| Formula | Functional | Remark | Result | expt. |
|---|---|---|---|---|
| fcc Al (110) on trigonal Mg$_{3}$Nb$_{6}$O$_{11}$ (10$\bar{1}$0) | r²SCAN+rVV10 with HSE06 band edges | this method failed a lab check: a barrier's change between two metals on one substrate | n-type Schottky barrier height 0.439 eV; p-type Schottky barrier height 0.743 eV | - |
| bcc Mo (110) on cubic C (110) | r²SCAN+rVV10 with HSE06 band edges | this method failed a lab check: a barrier's change between two metals on one substrate | n-type Schottky barrier height 4.29 eV; p-type Schottky barrier height 1.01 eV | - |
| tetragonal PrSF (001)/tetragonal Ca$_{2}$ZnN$_{2}$ (001) | r²SCAN+rVV10 with HSE06 band edges | 4f levels left out | VBM of PrSF relative to Ca$_{2}$ZnN$_{2}$ -2.26 eV; CBM of PrSF relative to Ca$_{2}$ZnN$_{2}$ -1.78 eV | - |
| hexagonal TiB$_{2}$ (10$\bar{1}$2) deposited on bcc W (110) | r²SCAN+rVV10 | - | ideal work of separation 4.55 J m⁻²; minimum distance across the interface d$_{min}$ 2.18 Å; contact potential difference V$_{CPD}$ -1.48 eV | - |
| fcc Au (110) on orthorhombic Sb$_{2}$Se$_{3}$ (100) | r²SCAN+rVV10 with HSE06 band edges | this method failed a lab check: a barrier's change between two metals on one substrate | n-type Schottky barrier height 0.388 eV; p-type Schottky barrier height 0.953 eV | - |
| gurimite (barium orthovanadate) | QSGW with the vertex | - | E$_{g}$ (QSGW with vertex corrections) 6.65 eV; minimum vertical gap E$_{g}$,dir at the vertex-corrected QSGW level 6.82 eV | optical gap 4.0 eV (rhombohedral, fundamental absorption boundary, optical absorption), band gap 3.8 eV (powder, diffuse reflectance) |
| Fm-3m CdO(100) on P-3m1 ZrSe2(0001) | r²SCAN+rVV10 with HSE06 band edges | - | VBM of CdO relative to ZrSe$_{2}$ -0.244 eV; CBM of CdO relative to ZrSe$_{2}$ -0.211 eV | - |
| orthorhombic Ru$_{2}$Si (010) deposited on cubic ZrMo$_{2}$ (110) | r²SCAN+rVV10 | - | ideal work of separation 5.14 J m⁻²; minimum distance across the interface d$_{min}$ 2.41 Å; contact potential difference V$_{CPD}$ 0.728 eV | - |